Computed values

ordered Hf0.5Ti0.5S2 [P-4m2] (at a pressure of 16 GPa) was studied in PET-MAD-S 1.6 (machine-learned potential), where its volume equals 17 Å³/atom. Within GGA-PBEsol, AlTa6SiC4 [P-6m2] is found to have a volume of 13 Å³/atom. Within LDA+SOC, ordered W0.5Mo0.5Te2 [P-6m2] is found to have a volume of 24 Å³/atom. cubic Laves phase NaAu2 was studied in MACE-MPA-0 (machine-learned potential), where its volume equals 21 Å³/atom. In experiments on it, the volume is 20.16 Å³/atom (diffraction). Within PET-OMat-S (machine-learned potential), ordered Hf0.5Zr0.5Ni3 [P-6m2] (ε_biax = -1% in the (10-10) plane) is found to have a volume of 13 Å³/atom. Ni8PtCoFe2 [Amm2] (-3.6% [001] uniaxial strain) was studied in EAM (force field), where its volume equals 11 Å³/atom. 4H-Ge was studied in r²SCAN, where its volume equals 23 Å³/atom. Measurements on Ge (Fd-3m) find a volume of 22.64 Å³/atom (298 K, diffraction). CuCo7 [C2/m] (+1% [001] uniaxial strain) was studied in GGA-PBEsol, where its volume equals 11 Å³/atom.